Computed values

Q: What does HSE06+D3 give for orthorhombic arsenic(III) telluride (Pnma, orthorhombic)?
A: The computed direct band gap is 0.67 eV, the ρ_calc is 6.53 g cm⁻³ and the decomposition energy (negative if stable) is 61 meV/atom.
Experimentally, As2Te3 (alpha, monoclinic, C2/m) has a band gap of 0.46 eV. Experimentally, As2Te3 (monoclinic, C2/m) has a density of 6.25 g/cm³.

Q: What does r²SCAN0 give for cubic Y₃ScO₆ (Ia3̄, cubic)?
A: The static εr is 13.

Task: estimate the DFT-r2SCAN result for tetragonal HfZrRu₂Te₂ (P4̄m2, tetragonal).
Answer: B0 154 GPa

Task: estimate the DFT-r2SCAN result for rhombohedral CaTh₃C₆ (R3c, rhombohedral).
Answer: magnetic moment per atom 0.0 μB/atom

Q: What does DFT-r2SCAN give for hexagonal SrCa₃ZnSi₇ (P6̄m2, hexagonal)?
A: The ρ_calc is 3.08 g cm⁻³, the decomposition energy (negative if stable) is 45 meV/atom, the crystal binding energy relative to isolated atoms is 3.94 eV per atom and the density of states at the Fermi level is 0.41 per eV per atom.

Task: estimate the DFT-HSE06 result for orthorhombic CsAl(CN₂)₂ (Fdd2, orthorhombic).
Answer: computed band gap 5.0 eV

Q: What does Meep, on r²SCAN+rVV10 give for tungsten aluminum boride MAB phase?
A: The image contrast of the mask's dense lines is 93.2 % and the mask ΔBF between two pitches is 5.8 nm.

Task: estimate the DFT-HSE06 result for ZnGeTe2 (R3m).
Answer: computed band gap 0.8 eV